Calculated properties

Formula & Symmetry & Case & lab value & Theory & Remark & Result \\
\hline
In$_{3}$P$_{2}$As & Imm2 & - & - & PBE & - & frequency of the lowest Γ-point optical mode (negative values denote imaginary frequencies) 55.99 1/cm \\
Mg$_{2}$MnSe$_{3}$ & C2/m & - & - & PET-OMat-S (machine-learned potential) & - & formation energy -0.9 eV per atom \\
Li$_{3}$VO$_{4}$ & Pmn2$_{1}$ & external pressure of 3 GPa & Li3VO4 (Pmn21) at ambient pressure: optical gap = 3.87 eV (single crystal, UV-visible transmission edge) & PBEsol & - & calculated VBM–CBM gap 4.0 eV \\
Si$_{2}$CGe & Cm & -2.4% equibiaxial strain in (010) & - & PBE & - & density of states N(E) averaged over approximately E$_{F}$ ± 0.2 eV 0.109 states/eV per atom; mean in-plane stress (negative in compression) -6.891 GPa \\
TaReMo$_{2}$P$_{4}$ & Pmm2 & -1% equibiaxial strain in (001) & - & PBE & - & longest P–neighbour distance in the first coordination sphere 2.516 angstrom; relative change in the (001) interplanar spacing 0.929 % \\
Ni$_{7}$Ge$_{2}$Si$_{2}$ & P3m1 & - & - & WC & doubtful: it includes the strain energy of another functional's geometry & formation energy -0.4 eV per atom \\
Co$_{2}$HfWO$_{8}$ & Amm2 & - & - & PET-OMat-S (machine-learned potential) & not the ground state & bulk modulus 50 GPa \\
W3NbS4Te4 & Pm & - & - & optB86b-vdW & - & density of states N(E) averaged over approximately E$_{F}$ ± 0.4 eV 0.356 states/eV per atom \\
ZrTa$_{2}$C$_{3}$ & P$\bar{3}$m1 & - & - & PBEsol & - & atomic volume 11 Å³/atom \\
PbCd$_{3}$Se$_{2}$Te$_{2}$ & Pm & -1.6% equibiaxial strain in (010) & - & SevenNet-l3i5 (machine-learned potential) & - & atomic volume 35 Å³/atom \\
TiReFeIr & P4mm & - & - & TPSS & - & net spin moment 0.4 μB per atom \\
ordered In$_{0.75}$Al$_{0.25}$P$_{0.75}$Sb$_{0.25}$ & Amm2 & - & - & LAK & - & density of states N(E) averaged over approximately E$_{F}$ ± 0.2 eV 0.356 states/eV per atom \\